With DFT-r2SCAN, we obtain for Hf2NbBi in P4/mmm a ρ of 12.75 g/cc, a ⟨dNN⟩ of 3.025 Å, a lattice constant a of 3.672 Å, a length of lattice vector c of 6.365 Å and a ⟨d⟩ from the Bi site to its 10 NNs of 3.107 Å. Calculations on TiRhCuSn in F-43m with DFT-r2SCAN yield an average volume per atom of 15.4 A^3/atom. With DFT-PBEsol, we obtain for Ca2La2Zn in Cmcm an average volume per atom of 31.9 A^3/atom. With MACE-MPA-0 (machine-learned potential), we obtain for ZrRuFeSn in F-43m a formation energy per atom of -0.37 eV per atom. Calculations on KRhS2 in R-3m (same cell size and shape as AgRhS2) with DFT (LDA) yield a density of states within about 0.2 eV of the Fermi energy of 0.174 states/eV per atom and a Fermi velocity averaged over the Fermi surface of 2.127 10⁵ m/s. Calculations on CaCdCu4O6 in Pmm2 (biaxially strained by -1.5% in the (100) plane) with DFT-HSE06 yield an average volume per atom of 11.9 A^3/atom. With DFT (LDA), we obtain for Ca4ZnHg3As4 in P1 (remark: doubtful: it includes the strain energy of another functional's geometry) a formation energy per atom of -0.76 eV per atom. Experimentally, Ga2Se3 (Cc) has a volume of 24.56 Å³/atom (diffraction). With Hartree-Fock, we obtain for Ga2Se3 in Cm an average volume per atom of 31.0 A^3/atom. Calculations on Sc2InGaN4 in P3m1 (+1.6% uniaxial strain along [0001]) with evGW0@r²SCAN yield a theoretical lowest direct band-gap energy E_dir of 2.485 eV. With PET-MAD-S 1.6 (machine-learned potential), we obtain for Ba4SSe3 in R-3m (same cell size and shape as Pb4SSe3) a lowest zone-centre optic mode frequency (negative when imaginary) of 71.68 cm^-1. With optB88-vdW, we obtain for Nb2Mo2CN3 in Pm a theoretical band gap Eg of 0.00 eV. With TM, we obtain for Hf2ZrTi3N6 in C2/m (external pressure of 12 GPa) a theoretical band gap Eg of 0.00 eV. Calculations on InGa2AlP4 in P3m1 with GFN1-xTB (tight binding) (remark: without LO-TO splitting) yield a maximum zone-center phonon frequency (no LO-TO splitting) of 388 cm^-1. Calculations on Rb2PbSe2O8 in R-3m with DFT-r2SCAN yield a harmonic average of the effective mass of holes over crystal directions of 2.786 m_0. With DFT-r2SCAN, we obtain for GaSiCN in P3m1 a Debye temperature from elastic wave velocities of 841.7 K. With DFT-PBEsol, we obtain for Ga3AlP4 in Amm2 a lowest zone-centre optic mode frequency (negative when imaginary) of 76.44 cm^-1, an average κL at room temperature of 49.32 W m-1 K-1 and a direction-averaged lattice contribution to the thermal conductivity at room temperature with every element isotopically pure of 51.01 W m-1 K-1. With PET-OMAD-S (machine-learned potential), we obtain for Y3Ru2Au in P4/mmm a formation energy per atom of -0.49 eV per atom. Measurements on SiO2 (P42/mnm) find a shear modulus of 220 GPa (ultrasonic sound velocities), a Young's modulus of 536.2 GPa (stishovite), a C11 of 453 GPa (stishovite (rutile structure), 298 K), a C12 of 199 GPa (single crystal, Brillouin scattering), a C13 of 203 GPa (stishovite (rutile structure), 298 K) and a C33 of 776 GPa (stishovite (rutile structure), 298 K). Calculations on stishovite (silica) in P42/mnm with PET-OMAD-S (machine-learned potential) yield a Voigt–Reuss–Hill shear modulus of 203.4 GPa, a Young's modulus (Voigt–Reuss–Hill average) of 491.7 GPa, a stiffness matrix element C11 of 401.4 GPa, a stiffness matrix element C12 of 190.8 GPa, a stiffness matrix element C13 of 179.9 GPa and a stiffness matrix element C33 of 687.0 GPa. With r²SCAN+rVV10, we obtain for BaSrGe4P4 in P2/m a formation energy per atom of -0.46 eV per atom. Calculations on Ga2AlBP4 in Amm2 (-1.5% uniaxial strain along [010]) with MACE-MPA-0 (machine-learned potential) yield an average volume per atom of 18.4 A^3/atom. Calculations on B2CSe in I-42d with sX-LDA yield an average volume per atom of 9.5 A^3/atom. With DFT-PBEsol, we obtain for Rb3AlH6 in Fm-3m a Voigt–Reuss–Hill shear modulus of 9.27 GPa, a Young's modulus (Voigt–Reuss–Hill average) of 24.46 GPa, a stiffness matrix element C11 of 49.13 GPa, a stiffness matrix element C12 of 9.29 GPa and a stiffness matrix element C44 of 5.24 GPa. With DFT-r2SCAN, we obtain for In4PAsSb2 in Cm a density of states within about 0.4 eV of the Fermi energy of 0.053 states/eV per atom. With vdW-DF, we obtain for Mo3WO12 in Cm (-1.2% biaxial strain in the (001) plane) an E_strain of 1.741 meV per atom and an average in-plane stress (σxx + σyy)/2 (tensile > 0) of -1.691 GPa. Calculations on half-Heusler LiAlSn with PET-OMAD-S (machine-learned potential) yield a K0 of 44 GPa. With PET-MAD-S 1.6 (machine-learned potential), we obtain for Y2Rh4Al3Ga in Amm2 a vt (polycrystal) of 2.635 km s⁻¹ and a Debye temperature from elastic wave velocities of 337.6 K. With BEEF-vdW, we obtain for Zr6ScGa2C3 in C2/m an average volume per atom of 17.6 A^3/atom. Calculations on FrAgCu2TeSe in C2/m (periodic 2/2 multilayer) with DFT-PBEsol yield an electron effective mass m* of 0.46 m_0. Calculations on HfMoB2 in Amm2 with PBEsol+DMFT yield a largest persistent d-electron local moment in the paramagnet of 0.044 Bohr magnetons, a largest instantaneous d-electron local moment of 1.708 Bohr magnetons and a quasiparticle mass enhancement factor m*/mb of 1.055. With BEEF-vdW, we obtain for Ta3S2 in I4/mmm a density of states within about 0.2 eV of the Fermi energy of 0.443 states/eV per atom. With DFT-HSE06, we obtain for Pd6In3Tl2Ga in Cmmm a theoretical band gap Eg of 0.00 eV. In experiments on unstrained BeTe (zinc blende, F-43m), the band gap is 2.8 eV (300 K, indirect, optical reflection). Calculations on beryllium telluride in P42/mnm (ε_[110] = -1%, uniaxial) with DFT-r2SCAN yield a theoretical band gap Eg of 2.24 eV.